First-principles data

compound & space group & case & theory & remark & volume [A^3/atom] & lab value \\
\hline
orthorhombic Ti8CN3 & C222 & ε_biax = +3.6% in the (001) plane & DFT (LDA) & - & 12.8 & - \\
hexagonal InAlO3 & P63/mmc & - & SevenNet-0 (machine-learned potential) & - & 11.3 & - \\
tetragonal TaVO5 & I4mm & P = 8 GPa & PET-OMat-S (machine-learned potential) & - & 16.6 & TaVO5 (Pnma) at ambient pressure: volume 16.19 Å³/atom (diffraction) \\
monoclinic Co5Pd3 & Pm & ε_biax = +1% in the (100) plane & DFT-PBEsol & - & 12.3 & - \\
rhombohedral Ti7C3N4 & R3m & ε_biax = -1.5% in the (11-20) plane & DFT-PBEsol & - & 9.3 & - \\
orthorhombic BiTaF8 & Cmmm & P = 1.5 GPa & MACE-MPA-0+D3(BJ) (machine-learned potential) & - & 14.0 & - \\
monoclinic HfTi2N3 & P21/m & - & r²SCAN+SOC & - & 10.3 & - \\
monoclinic RuPtNi2Ge4 & Pm & ε_biax = -1.2% in the (001) plane & DFT-PBEsol & - & 14.3 & - \\
tetragonal VMoC2 & P4/mmm & ε_biax = +1.5% in the (110) plane & PET-OMAD-S (machine-learned potential) & - & 9.7 & - \\
rhombohedral Zn5S4Se & R3m & uniaxially strained by +1% along [0001] & Stillinger-Weber (force field) & - & 20.5 & - \\
Sn2GeSi & Pmm2 & - & GFN1-xTB (tight binding) & - & 27.6 & - \\
cubic CsGeBr3 & Pm-3m & - & DFT (LDA) & - & 31.5 & - \\
MnAl & Pm-3m & - & PET-OMat-S (machine-learned potential) & not the ground state & 12.7 & - \\
orthorhombic Nb3W3Zn4 & Amm2 & ε_biax = -2.4% in the (010) plane & PET-OMat-S (machine-learned potential) & - & 15.4 & - \\
hexagonal WMo3S8 & P-6m2 & uniaxially strained by +0.75% along [11-20] & PBE+D3(BJ) & - & 17.4 & - \\
Na3V6N11 & P4bm & - & DFT-r2SCAN & - & 13.9 & - \\